Calculated properties

tetragonal GaBa2O4 [I4/mmm] by HSE06 → density of states N(E) averaged over approximately EF ± 0.2 eV 0.713 states/eV per atom
rhombohedral Sb2In2Se3Te3 [R3m] by MACE-MPA-0+D3(BJ) (machine-learned potential) → bulk modulus B0 31 GPa
rhombohedral ZnCaAsI [R-3m] by SOGGA → electron band mass 0.13 m_0
tetragonal NbMoCN [P4/mmm] by GGA-PBEsol → atomic volume 10 Å3/atom
orthorhombic CuMn5 [Cmmm] by PBEsol+SOC → density of states N(E) averaged over approximately EF ± 0.4 eV 1.228 states/eV per atom, maximum atom-resolved spin moment 3.266 Bohr magnetons, largest absolute orbital contribution to an atom's magnetic moment 0.010 Bohr magnetons
NbAu2 [P6/mmm], +2% biaxial strain in the (0001) plane by PET-OMAD-S (machine-learned potential) → strain energy Es 17.28 meV atom⁻¹, average in-plane stress (tensile positive) 7.831 GPa
monoclinic HfCaNa2Te4 [P2/m], (010) plane strained biaxially by +2%, remaining dimensions unchanged by r2SCAN+D3(BJ)-ATM → strain energy Es 5.516 meV atom⁻¹, average in-plane stress (tensile positive) 1.408 GPa
orthorhombic PtFe3Hf4 [Pmmm] by GGA-PBEsol → density of states N(E) averaged over approximately EF ± 0.2 eV 0.639 states/eV per atom, spin polarization near the Fermi level 49.27 %, maximum atom-resolved spin moment 0.840 Bohr magnetons, magnetocrystalline anisotropy K per atom (K > 0 for an easy axis) 0.021 meV atom⁻¹, magnetocrystalline anisotropy energy per unit volume (positive values favor an easy axis) 0.210 MJ/m³, orbital moment of the most magnetic element 0.021 Bohr magnetons
orthorhombic Fe2Mn [Fmmm] by r²SCAN (remark: doubtful: it includes the strain energy of another functional's geometry) → formation enthalpy 0.2 eV/atom
Sc2AlCo3 [R-3m] by LDA → density of states N(E) averaged over approximately EF ± 0.2 eV 1.169 states/eV per atom
hexagonal V2ScB6 [P6/mmm], ordered P6/mmm structure with 42% unlike-atom pairs by OFR2 → atomic volume 8 Å3/atom
NiTeO [P4/nmm] by r²SCAN → atomic volume 18 Å3/atom
rhombohedral KGdS2 [R-3m] by r²SCAN → net spin moment 1.8 μ_B/atom
In4B3N2As5 [R3m] by r²SCAN → density of states N(E) averaged over approximately EF ± 0.4 eV 0.256 states/eV per atom
monoclinic C2H6N4Se2 [P21/c], (001) plane strained biaxially by +0.5% by r²SCAN → orientationally averaged effective hole mass (harmonic average) 1.403 m_0
monoclinic Au2Co2Ti3Hf [Cm], under 15 GPa by HSE06 → calculated E_gap 0.0 eV
monoclinic Ga4SnS7 [Pc], (001) plane strained biaxially by -1% by r²SCAN → distance from Ga to its farthest first-shell neighbor 2.337 angstrom, strain along the (001) plane normal 0.428 %
cubic CuAu [Pm-3m], (001) plane strained biaxially by +2.4%, remaining dimensions unchanged by LDA (VWN) → calculated E_gap 0.0 eV
ScSb3Se4Te2, nanosheet by r²SCAN (remark: doubtful) → IP 5.9 eV
Ga2B2P3Sb [R3m] by HSE06 → calculated E_gap 1.3 eV
monoclinic SnMn16Ge [C2/m] by GGA-PBEsol (remark: without LO-TO splitting) → highest phonon wavenumber at q = 0 (without LO–TO splitting) 340 cm^-1
CoSe [Fm-3m] by r²SCAN → atomic volume 15 Å3/atom [experiment: CoSe (P63/mmc): volume = 15.12 Å³/atom (diffraction)]
Ti2MnAu9 [P4/mmm] by PBEsol+DMFT → largest lasting magnetic moment of any d shell in the paramagnetic regime 3.788 Bohr magnetons, maximum short-time (τ = 0) d-shell moment 3.850 Bohr magnetons
Na2LiNiH6 [Fm-3m], at 9 GPa by r²SCAN → atomic volume 7 Å3/atom